Simulation summary

| Formula | Symmetry | System | Theory | Remark | Result | observed |
|---|---|---|---|---|---|---|
| W3MoSe8 | P-6m2 | -1% biaxial strain in the (0001) plane | PBE+D3(BJ) | - | electron effective mass 0.46 electron masses | - |
| SrFe₂Mn₂O₈ | No. 148 | - | PBE+U | - | lattice constant a 4.928 Å; lattice constant c 25.30 Å | - |
| anti-NiAs-type niobium(III) nitride | - | - | PET-OMAD-S (machine-learned potential) | - | elastic constant C44 205.6 GPa; Poisson's ratio (Hill average) 0.239; longitudinal speed of sound in a polycrystal 8.200 km/s; transverse speed of sound in a polycrystal 4.803 km/s; elastic Debye temperature 720.0 K | NbN (hexagonal epsilon-NbN, P63/mmc): Poisson's ratio 0.272 (ceramic, 300 K, ultrasonic interferometry), longitudinal speed of sound 8.77 km/s (ceramic, 300 K, ultrasonic interferometry), transverse speed of sound 4.91 km/s (ceramic, 300 K, ultrasonic interferometry); NbN (phase not stated): Debye temperature 309 K |
| wurtzite indium monophosphide | - | - | PBEsol+D3(BJ) | - | lowest optical phonon at the zone centre (negative if imaginary) 47.25 cm⁻¹ | - |
| GeSb₂Te₄ (GST-124) | - | 2D slab | DFT (PBEsol) | without LO-TO splitting | highest zone-center phonon 186 cm⁻¹ | - |
| Pd₄SiGe₃ | No. 146 | - | PET-OMat-S (machine-learned potential) | - | formation energy -0.36 eV per atom | - |
| TiNbS₃Te | No. 156 | - | PBE+D3(BJ) | - | formation energy -1.06 eV per atom | - |
| HfZrSnO₆ | No. 156 | pressure: 5 GPa | DFT (PBE) | - | electron effective mass 0.72 electron masses | - |